First-principles data

[r²SCAN] Mg3ZnSTe3 (space group R3m): effective mass of electrons = 0.22 m₀
[HSE06] NaCl-type ScSe, biaxial ε∥ = -0.75%, (110) plane: V/N = 20 A^3/atom; vs measured: unstrained ScSe (Fm-3m): volume 20.09 Å³/atom (diffraction)
[vdW-DF-cx] TaTiB2 (space group Amm2, orthorhombic): density of electronic states g(E) within roughly 0.2 eV on either side of the Fermi level = 0.388 states/eV per atom, Fermi velocity averaged over the Fermi surface = 4.579 10⁵ m/s
[OFR2] ZrTiN2 (space group R-3m): V/N = 11 A^3/atom
[HSE06] NbAlSr2O6 (space group Fm-3m, cubic), biaxial ε∥ = +0.5%, (110) plane: calculated energy gap = 4.5 eV
[r²SCAN] γ-MgH2, Pbcn before structural optimization: transverse wave speed cT in a polycrystalline solid = 4.992 km s⁻¹, θD from the mean sound velocity = 767.6 K
[PBEsol] GaAlIn2S2TeSe (space group Pm, monoclinic): static εr = 17
[r²SCAN] Al2In2NSb3 (space group P-4m2, tetragonal) (remark: without LO-TO splitting): highest phonon wavenumber at q = 0 (without LO–TO splitting) = 352 cm-1
[PET-OMAD-S (machine-learned potential)] VWNbC3 (space group Cm, monoclinic): shear modulus (VRH average) = 166.4 GPa, aggregate Young's modulus Y (VRH) = 420.3 GPa, Poisson's ratio (Voigt–Reuss–Hill average) = 0.263, polycrystalline longitudinal sound velocity = 7.250 km s⁻¹, transverse wave speed cT in a polycrystalline solid = 4.112 km s⁻¹, θD from the mean sound velocity = 627.0 K
[LDA] ordered Hf3Te0.5Se1.5 (space group Amm2, orthorhombic): density of electronic states g(E) within roughly 0.2 eV on either side of the Fermi level = 0.393 states/eV per atom
[r²SCAN] AgCaSrSb (space group F-43m, cubic): V/N = 29 A^3/atom
[EAM (force field)] Ni3Co (space group R-3m, rhombohedral), +2.4% (0001) biaxial strain, out-of-plane dimension fixed: minimum optical phonon frequency ω_min at the Γ point (imaginary modes negative) = 84.82 cm-1